DFT results

We ran MACE-MPA-0 (machine-learned potential) on Cd₂SSe [P4/mmm] (+1.6% uniaxial strain along [001], other dimensions held) and found that its elastic strain energy is 1.813 meV atom⁻¹ and its σ (uniaxial, tension positive) is 1.559 GPa.
When MgAl2ZrO6 [R32] is calculated with MACE-MPA-0+D3(BJ) (machine-learned potential), the atomic volume is 9.5 Å^3/atom.
We ran PBE0 on W₂SSe₃ [P3m1] and found that its computed smallest direct gap is 2.484 eV.
We ran RPBE on Ga₄PbSi [R3m] and found that its computed energy band gap is 0.00 eV.
When Ti7Cr2Ni9 [P-3] is calculated with GGA-PBE, the highest spin magnetic moment among all atomic sites is 2.260 μ_B.
When Ni₃Cu₃Sn₂ [Pmm2] (+1% uniaxial strain along [001]) is calculated with GGA-PBEsol, the a is 4.261 angstrom, the b lattice parameter is 5.318 angstrom, the c is 4.614 angstrom, the calculated density is 9.594 g/cm3, the average nearest-neighbor distance is 2.573 angstrom and the minimum distance from Ni to its nearest neighbors is 2.537 angstrom.
We ran r²SCAN on PdNiSn₂ [Pmc2₁] and found that its ΔE_f is -0.32 eV atom⁻¹.
We ran r²SCAN on ZrCuSi₂ [P4/nmm] (-2% biaxial strain in the (001) plane) and found that its atomic volume is 15.2 Å^3/atom.
When YCuOS [Pmm2] (+1.6% biaxial strain in the (001) plane) is calculated with r²SCAN, the elastic strain energy is 5.150 meV atom⁻¹ and the direction-averaged in-plane stress σ_ip (positive for tension) is 3.129 GPa.
We ran GGA-PBE on HfZrV₂Si₄ [Pmmm] and found that its density of electronic states g(E) within roughly 0.2 eV on either side of the Fermi level is 0.557 states/eV per atom.
When W₃GeSi₅ [Fmm2] is calculated with LDA (remark: doubtful), the density of electronic states g(E) within roughly 0.2 eV on either side of the Fermi level is 0.097 states/eV per atom.
When NaCl-type aluminum antimonide is calculated with r²SCAN, the atomic volume is 23.5 Å^3/atom. In the lab, AlSb (F-43m) shows a volume of 28.86 Å³/atom (diffraction).